Calculated properties

We ran hybrid DFT (HSE06) on the Zr-Au-In compound ZrAuIn (space group P6₃mc) and found that its atomic volume is 20.9 Å³/atom.
We ran r2SCAN-L on GaAlB2N4 (space group R3m) and found that its atomic volume is 8.4 Å³/atom.
We ran DFT (PBEsol) on Mo2InGaO6 (space group Pm) and found that its atomic volume is 12.9 Å³/atom.
When SiSe₂ (space group I4̄2d) (under biaxial strain of +2.4% in the (001) plane) is calculated with DFT (r2SCAN), the atomic volume is 27.0 Å³/atom. In the lab, unstrained SiSe2 (Ibam) shows a volume of 28.25 Å³/atom (diffraction).
We ran SevenNet-0+D3(BJ) (machine-learned potential) on InAl₃N₃P (space group Pm) (under biaxial strain of -1.5% in the (001) plane) and found that its atomic volume is 13.6 Å³/atom.
We ran r2SCAN+SOC on Ga₄BP₄Sb (space group R3m) (at 9 GPa) and found that its atomic volume is 18.3 Å³/atom.
We ran rVV10 on In2Ga2SSe3 (space group Cm) and found that its atomic volume is 27.2 Å³/atom.
When the Ta-Pd compound Ta₃Pd₂ (space group I4/mmm) (under biaxial strain of -2% in the (001) plane) is calculated with SevenNet-0 (machine-learned potential), the atomic volume is 16.9 Å³/atom.
We ran DFT (r2SCAN) on AgMnInS3 (space group P1) (+2% biaxial strain in the (001) plane) and found that its atomic volume is 24.0 Å³/atom.
When Ba₂ZrGeO₆ (space group P4/mmm) is calculated with hybrid DFT (HSE06), the atomic volume is 13.4 Å³/atom.
We ran PBEsol+D3(BJ) on the Al-Sn compound Al₃Sn (space group Pm3̄m) and found that its atomic volume is 18.2 Å³/atom.
We ran PET-OMAD-S (machine-learned potential) on Cu₃VS₃Te (space group R3m) and found that its atomic volume is 20.0 Å³/atom.
We ran DFT (r2SCAN) on Ag2Te (space group Cmcm) and found that its atomic volume is 26.7 Å³/atom. Measurements on Ag2Te (P21/c) find a volume of 22.58 Å³/atom (295 K, diffraction).
When ordered YSc₀.₅In₀.₅N₂ (space group P4/mmm) (under biaxial strain of -0.5% in the (001) plane) is calculated with DFT (r2SCAN), the atomic volume is 13.4 Å³/atom.
When Y2MgAl (space group P4/mmm) is calculated with DFT (LDA), the atomic volume is 23.7 Å³/atom.
When the Ti-Ir-Rh-Pt compound TiIrRhPt (space group Pmmm) (uniaxially strained by -1.5% along [100]) is calculated with hybrid DFT (HSE06), the atomic volume is 14.1 Å³/atom.
When SrTiSi₂O₇ (space group Cmcm) (uniaxially strained by -0.75% along [001]) is calculated with rigid-ion Morse (force field), the atomic volume is 12.3 Å³/atom.
We ran DFT (PBEsol) on the yttrium gallium selenide YGaSe₂ (space group Pm) and found that its atomic volume is 21.4 Å³/atom.
When AlSeCl₇ (space group P1) is calculated with MACE-MPA-0+D3(BJ) (machine-learned potential), the atomic volume is 28.5 Å³/atom. When AlSeCl7 (P1) is measured, the volume is 28.02 Å³/atom (diffraction).
We ran MS2 on the hafnium silicide HfSi (space group Fm3̄m) and found that its atomic volume is 18.9 Å³/atom. Experimentally, HfSi (Pnma) has a volume of 16.97 Å³/atom (diffraction).
We ran rVV10 on HfZr₂S₂Se₂Te₂ (space group Cm) and found that its atomic volume is 27.4 Å³/atom.
When ordered KTa₀.₅Nb₀.₅O₃ (space group Imm2) is calculated with WC, the atomic volume is 12.7 Å³/atom.
When the tantalum tungsten vanadium carbide Ta₂WVC₄ (space group Amm2) is calculated with BEEF-vdW, the atomic volume is 10.8 Å³/atom.
We ran SevenNet-l3i5 (machine-learned potential) on ordered Sn₀.₂₅Si₀.₂₅Ge₀.₅ (space group R3m) (under biaxial strain of -3% in the (0001) plane) and found that its atomic volume is 24.4 Å³/atom.
When the gallium aluminum telluride GaAlTe₃ (space group Cmc2₁) is calculated with vdW-DF2, the atomic volume is 33.5 Å³/atom.
When the barium lead vanadium oxide BaPb₂V₆O₁₈ (space group C2) is calculated with hybrid DFT (HSE06), the atomic volume is 15.4 Å³/atom.
When full-Heusler TaFe₂Ga is calculated with DFT (r2SCAN), the atomic volume is 12.6 Å³/atom.
We ran DFT (LDA) on CuGaC4P4 (space group P-43m) and found that its atomic volume is 28.0 Å³/atom.
When Na2Li2ZrO4 (space group C2/m) is calculated with DFT (PBEsol), the atomic volume is 12.0 Å³/atom.
We ran DFT (LDA) on the W-Sn compound WSn (space group I4/mmm) and found that its atomic volume is 19.9 Å³/atom.
When the Nb-Au-Al compound NbAuAl₂ (space group P4/mmm) is calculated with revTPSS, the atomic volume is 16.2 Å³/atom.
When Ga₄BP₅ (space group R3m) is calculated with DFT (PBEsol), the atomic volume is 18.4 Å³/atom.